First-principles data

ZrPt$_7$ in Fm$\bar{3}$m, no. 225 | DFT (PBEsol) | volume: 15.5 Å³/atom
TaNbMo8 in P4/m, -0.5% biaxial strain in the (100) plane | DFT (r2SCAN) | lattice constant c: 3.158 Å | density: 10.80 g/cm³ | mean distance to the nearest neighbour: 2.728 Å | shortest distance from Ta to its first shell of neighbours: 2.763 Å | longest distance from Ta to its first shell of neighbours: 2.778 Å | strain normal to the (100) plane: 0.465 %
SrPbGe$_2$O$_6$ in Fm$\bar{3}$m, no. 225, +1.5% strain along the [111] axis, no transverse cell relaxation | DFT (r2SCAN) | energy relative to the unstrained cell: 2.944 meV/atom | uniaxial stress, positive in tension: 5.725 GPa
LaTeSe2O in P4/nmm, +1.5% biaxial strain in the (001) plane | MVS | computed band gap: 0.00 eV
WCoNi$_2$Ge$_2$ in P4mm, no. 99, keeping the WPdNi$_2$Ge$_2$ lattice | optPBE-vdW | density of states within about 0.2 eV of the Fermi level: 1.151 states/eV per atom | spin polarisation near the Fermi level: -33.07 % | largest spin moment on one atom: 1.053 μB
Al$_4$N$_2$AsSb in P3m1, no. 156 | DFT (PBEsol) | density of states within about 0.2 eV of the Fermi level: 0.273 states/eV per atom
Y3MnAl3SiGe in P-6, spins alternating (10-10) planes | DFT (PBEsol) | density: 4.920 g/cm³ | mean distance to the nearest neighbour: 2.708 Å
KIrS$_2$ in P$\bar{3}$m1, no. 164 | hybrid DFT (HSE06) | computed smallest direct gap: 2.549 eV | shear modulus (Hill average): 44.21 GPa | Young's modulus (Hill average): 111.8 GPa | elastic constant C11: 174.8 GPa | elastic constant C12: 57.57 GPa | elastic constant C13: 37.59 GPa
Zr$_3$V$_2$C$_3$N$_2$ in I4/mmm, no. 139 | DFT (r2SCAN) | computed band gap: 0.00 eV
ordered Ge$_{0.5}$Si$_{0.5}$O$_2$ in P$\bar{4}$2$_1$m, no. 113, under biaxial strain of +0.8% in the (100) plane | DFT (PBEsol) | lattice constant c: 5.625 Å | density: 5.247 g/cm³ | mean distance to the nearest neighbour: 1.803 Å | shortest distance from O to its first shell of neighbours: 1.786 Å | longest distance from O to its first shell of neighbours: 1.892 Å | strain normal to the (100) plane: -0.794 %
BaGa$_2$B$_2$O$_7$ in Cmcm, no. 63 | RS-DDH | computed smallest direct gap: 7.314 eV
CaY$_2$O$_4$ in Fd$\bar{3}$m, no. 227 | DFT (r2SCAN) | volume: 15.9 Å³/atom
CuHf$_2$Sb$_3$ in P$\bar{4}$m2, no. 115 | SOGGA | formation energy: -0.42 eV/atom
Zr$_2$RuGe$_2$ in P4/mbm, no. 127, -0.5% axial strain in the [110] direction | DFT (r2SCAN) | density of states within about 0.2 eV of the Fermi level: 0.305 states/eV per atom | energy relative to the unstrained cell: 0.368 meV/atom | uniaxial stress, positive in tension: -1.342 GPa
Cs2AgCuTe2 in P-6m2 | DFT (r2SCAN) | bulk modulus: 28 GPa
WMg$_6$ in Fm$\bar{3}$m, no. 225 | PET-OMat-S (machine-learned potential) | formation energy: 0.32 eV/atom
rock salt TaC in Fm$\bar{3}$m, no. 225 | SevenNet-l3i5 (machine-learned potential) | volume: 11.2 Å³/atom; vs measured: volume = 11.04 Å³/atom (diffraction)
Cs4MoS4 in P-43m | MACE-MPA-0 (machine-learned potential) | formation energy: -0.92 eV/atom
ordered Sr$_2$Zn$_{0.5}$Cd$_{0.5}$Sn$_2$OS$_6$ in P$\bar{4}$, no. 81 | MACE-MPA-0 (machine-learned potential) | lowest optical phonon at the zone centre (negative if imaginary): 51.69 cm⁻¹
Na$_3$TaF$_8$ in C2/c, no. 15, at 6 GPa | SCAN | computed band gap: 5.62 eV
In$_2$Ga$_3$Al$_2$P$_7$ in R3m, no. 160 | SCAN+rVV10 | computed band gap: 1.40 eV
NpMn2Si2 in I4/mmm | hybrid DFT (HSE06) | net magnetic moment: 2.38 μB/atom
BeCdHg$_4$Zn$_2$Te$_8$ in Cm, no. 8 | PET-OMat-S (machine-learned potential) | volume: 33.0 Å³/atom
ordered GaP$_{0.875}$Sb$_{0.125}$ in I$\bar{4}$2m, no. 121, under biaxial strain of +1.6% in the (001) plane | DFT (PBEsol) | computed smallest direct gap: 0.985 eV
AuCu$_3$ in Pmm2, no. 25 | EAM (force field) | shear modulus (Hill average): 24.65 GPa | Young's modulus (Hill average): 69.21 GPa | Poisson's ratio (Hill average): 0.404 | longitudinal speed of sound in a polycrystal: 3.558 km/s | transverse speed of sound in a polycrystal: 1.428 km/s | elastic Debye temperature: 203.2 K; vs measured: AuCu3 (fcc, Fm-3m): Young's modulus = 114.74 GPa (polycrystal); AuCu3 (ordered L1_2, Pm-3m): Debye temperature = 285 K (calorimetric)
Ba3Au2Zn2P4 in P-3m1, at 2 GPa | DFT (r2SCAN) | lattice constant a: 4.280 Å | lattice constant c: 16.38 Å | density: 6.778 g/cm³ | mean distance to the nearest neighbour: 2.679 Å | shortest distance from Ba to its first shell of neighbours: 3.206 Å | longest distance from Ba to its first shell of neighbours: 3.643 Å
Sc$_6$In$_2$CN in P4/mmm, no. 123, shear strain of +0.75% between the [110] and [001] directions | MACE-MPA-0 (machine-learned potential) | energy relative to the unstrained cell: 0.299 meV/atom | shear stress: 0.694 GPa
zinc blende Si$_{0.5}$Ge$_{0.5}$ in F$\bar{4}$3m, no. 216, +2% axial strain in the [001] direction | Tersoff (force field) | volume: 21.5 Å³/atom
Pb2TiSnO6 in Pmm2 | mTASK | mean electron effective mass: 0.68 m_e
MgAu2CoC in P4/mmm | hybrid DFT (HSE06) (remark: doubtful: the run may have ended in a false, metastable or unconverged electronic or spin state) | bulk modulus: 124 GPa
Sn$_3$Cl$_4$Br$_2$ in P$\bar{3}$m1, no. 164 | SCAN+rVV10 | formation energy: -1.03 eV/atom
Li$_3$Au$_8$ in C2/m, no. 12 | MS-PBEl (remark: doubtful: it includes the strain energy of another functional's geometry) | formation energy: -0.38 eV/atom